First-principles data

## ZrSSe (P63mc), Se_i^{0} center, relative to the pure elements, supercell of 24 atoms
rev-vdW-DF2 results
E_form: 0.65 eV

## cubic perovskite YAlO3 (Pm-3m)
HSE06@PBE results
theoretical energy band gap: 4.72 eV

## LiCu2F5(001) surface (Cmcm), film thickness 14.6 Å
PBEsol results
E_vac − E_F: 7.34 eV

## CsRbO (F-43m)
LDA results
remark: doubtful: it includes the strain energy of another functional's geometry
energy of mixing ΔE_mix (reference states: Rb2O and Cs2O, both in space group Fm-3m): 3.298 meV per atom

## CrNbO4(100) surface (I-4m2), film thickness 7.7 Å
HSE06 results
theoretical energy band gap: 2.76 eV
observed: bulk CrNbO4 (alloy, P42/mnm): band gap 2.39 eV (UV-vis diffuse reflectance)

## Re2Al (I4/mmm), neutral Re vacancy, 27-atom cell
PBEsol results
average displacement of first-nearest-neighbor atoms away from the defect site: -0.028 Å
maximum displacement of a host atom from its unrelaxed position: 0.087 Å

## InGaS2 (P-6m2), Cd_In center, 25% Cd doping
vdW-DF-cx results
remark: doubtful
total magnetization of the cell: 0.156 μB
largest on-site spin moment: 0.045 μB

## cubic WO3, v_O^{0} center, O-rich limit, 32-atom supercell
PBE results
E_form: 3.34 eV

## Si2GeC (Ama2)
LDA results
mean density of states in a window of roughly ±0.4 eV centred on E_F: 0.162 states/eV per atom

## ilmenite-type NaNbO3(10-11) surface (R-3), film thickness 8.9 Å
HSE06+D3(BJ) results
ionisation energy: 7.52 eV

## Zr3Ag (P4/mmm), Cd_Ag center, doped at 1 in 8, biaxially strained by -1% in the (001) plane
PBEsol results
energy of substitution: -0.41 eV

## MgCdZn2O4 (Pm), neutral O vacancy (site 4 of 4), 32-atom cell
PBEsol results
average displacement of first-nearest-neighbor atoms away from the defect site: -0.217 Å
maximum displacement of a host atom from its unrelaxed position: 0.385 Å

## rock salt HfN (Fm-3m), S_N center, 1 in every 16 substituted
PBE results
energy of substitution: 2.81 eV

## Sc2InN3(10-10) surface (P-3m1), film thickness 11.2 Å
r2SCAN results
ionisation energy: 3.71 eV

## Be2ZnF6 (C222)
r2SCAN results
theoretical energy band gap: 6.65 eV

## Ga3AlN4 (P3m1)
PBE results
lattice parameter a: 3.195 Å
lattice parameter c: 10.39 Å

## AgCuNiSn (Pmn21), (100) surface, 8.7 Å film
PBE results
mean density of states in a window of roughly ±0.2 eV centred on E_F: 0.470 states/eV per atom

## Sr2MgH6, (10-10) thin film, thickness ≈ 9 Å, indices referred to the ordered cell, I substituted for the outermost H
PBE results
electron affinity: 3.07 eV

## ZrSiGeO6 (P2)
r2SCAN results
theoretical energy band gap: 5.16 eV

## SnPb3Ge4 (I-42m)
PBEsol results
formation energy from the elements: 0.22 eV/atom

## hexagonal MoSi2(0001) surface, film thickness 11.0 Å
PBE results
surface energy γ: 2.01 J m⁻²

## WAsBr, P_As center in a sheet, at an equibiaxial in-plane strain of +2%, 1 of every 12 replaced
PBEsol results
remark: doubtful
electron affinity: 5.14 eV

## CsKGeF6 (P3m1)
PBEsol results
ρ_calc: 3.816 g/cm3
mean distance to the closest neighbouring atom: 2.057 Å
lattice parameter a: 5.873 Å
mean K–neighbor distance (12 nearest neighbors): 3.035 Å

## PbSnS2(100) surface (C2/m), film thickness 20.6 Å
HSE06 results
theoretical E_g^dir: 0.929 eV